DFT results

We ran PET-OMAD-S (machine-learned potential) on PtZn8 (space group I4/mmm) and found that its bulk modulus is 106 GPa.
We ran r2SCAN on Ag2CdSiSTe3 (space group P1) (P1 order with 67% unlike pairs) and found that its energy relative to the Cm order with 67% unlike pairs is -7.039 meV/atom.
When LiAgB2S4 (space group I-4) (+2.25% shear strain between [110] and [001]) is calculated with PBEsol (remark: doubtful), the hole mass (harmonic mean over directions) is 0.990 m_e.
When WN (space group #62) is calculated with PBEsol, the bulk modulus is 400 GPa. In the lab, WN (P-6m2) shows a bulk modulus of 383 GPa.